{"formula": "BeAl2VO6", "sg": "Pna21", "xc": "r2SCAN+U", "bulk modulus B0 [GPa]": 233}
{"formula": "tetragonal Ti2O3", "sg": "P-4m2, tetragonal", "observed": "Ti2O3 (α-Al2O3 type, R-3c): bulk modulus = 207.29 GPa (300 K, adiabatic, Hill average of single-crystal constants, ultrasonic pulse)", "xc": "PBE", "bulk modulus B0 [GPa]": 249}
{"formula": "AlB2-type UB2", "case": "no spin", "observed": "UB2 (P6/mmm): bulk modulus = 216 GPa", "xc": "r²SCAN", "bulk modulus B0 [GPa]": 214}
{"formula": "hexagonal Ir6Os3Gd2B6", "sg": "P6/mmm, hexagonal", "xc": "r²SCAN", "bulk modulus B0 [GPa]": 258}
{"formula": "K2HgTe2", "sg": "Ibam", "xc": "r2SCAN+rVV10", "bulk modulus B0 [GPa]": 19}
{"formula": "Ir2Cu3Au3Be4", "sg": "P4/mmm", "xc": "r²SCAN", "bulk modulus B0 [GPa]": 172}
{"formula": "Ni2PSe", "sg": "P-6m2", "xc": "PBE", "bulk modulus B0 [GPa]": 134}
{"formula": "γ-P3N5", "sg": "Imm2", "observed": "bulk modulus = 130.3 GPa (powder, high-pressure XRD)", "xc": "r²SCAN", "bulk modulus B0 [GPa]": 102}
{"formula": "hexagonal BiAuK2Rb2", "sg": "P-6m2, hexagonal", "xc": "r2SCAN+rVV10", "bulk modulus B0 [GPa]": 14}
{"formula": "KTlI2", "sg": "Amm2", "xc": "r2SCAN+rVV10", "bulk modulus B0 [GPa]": 16}
{"formula": "tetragonal Rh4TmB4", "sg": "P4_2/nmc, tetragonal", "xc": "PBE", "bulk modulus B0 [GPa]": 234}
{"formula": "hexagonal Ga2Eu", "sg": "P6/mmm, hexagonal", "xc": "r²SCAN", "bulk modulus B0 [GPa]": 52}
{"formula": "tetragonal W3GeSi5", "sg": "I4mm, tetragonal", "xc": "r²SCAN", "bulk modulus B0 [GPa]": 226}
{"formula": "tetragonal ordered Zr0.2Ti0.8Be", "sg": "P4/mmm, tetragonal", "xc": "r²SCAN", "bulk modulus B0 [GPa]": 126}
{"formula": "rhombohedral Ti3BC", "sg": "R-3m, rhombohedral", "xc": "r²SCAN", "bulk modulus B0 [GPa]": 155}
{"formula": "monoclinic AlNbTi4Te2", "sg": "C2/m, monoclinic", "xc": "r²SCAN", "bulk modulus B0 [GPa]": 133}